First-principles data

## NbWIr₆ in P6̄m2
DFT (r2SCAN) results
cell volume per atom: 15 A^3/atom

## Al₆As₅Sb in P3m1
DFT (PBEsol) results
remark: doubtful: two programs disagree under PBEsol
cell volume per atom: 24 A^3/atom

## KNa₂PO₄ in I4̄2m
DFT (r2SCAN) results
cell volume per atom: 14 A^3/atom

## YGe₃ in Cmcm, uniaxial [010] strain of +2%
r2SCAN+D3(BJ)-ATM results
cell volume per atom: 21 A^3/atom

## MgCdHgTe₃ in P4̄m2
DFT (LDA) results
cell volume per atom: 33 A^3/atom

## CaLa₂PtAl₃Ge₂ in Amm2
MS-PBEl results
cell volume per atom: 22 A^3/atom

## SiSe₂ in P3̄m1
vdW-DF-C09 results
cell volume per atom: 21 A^3/atom
lab value: SiSe2 (Ibam): volume 28.28 Å³/atom (diffraction)

## ScGe₂SbSe₅ in Cm
DFT (PBEsol) results
cell volume per atom: 24 A^3/atom

## W₂VSi₂ in P4/mbm
SevenNet-0 (machine-learned potential) results
cell volume per atom: 14 A^3/atom

## CdGa₂SiN₄ in I4̄2m, under 10 GPa pressure
DFT (LDA) results
cell volume per atom: 11 A^3/atom

## MgZn₃S₂Te₂ in R3m
OFR2 results
cell volume per atom: 24 A^3/atom

## Zr₆PtSb₂ in P6̄2m
hybrid DFT (HSE06) results
cell volume per atom: 22 A^3/atom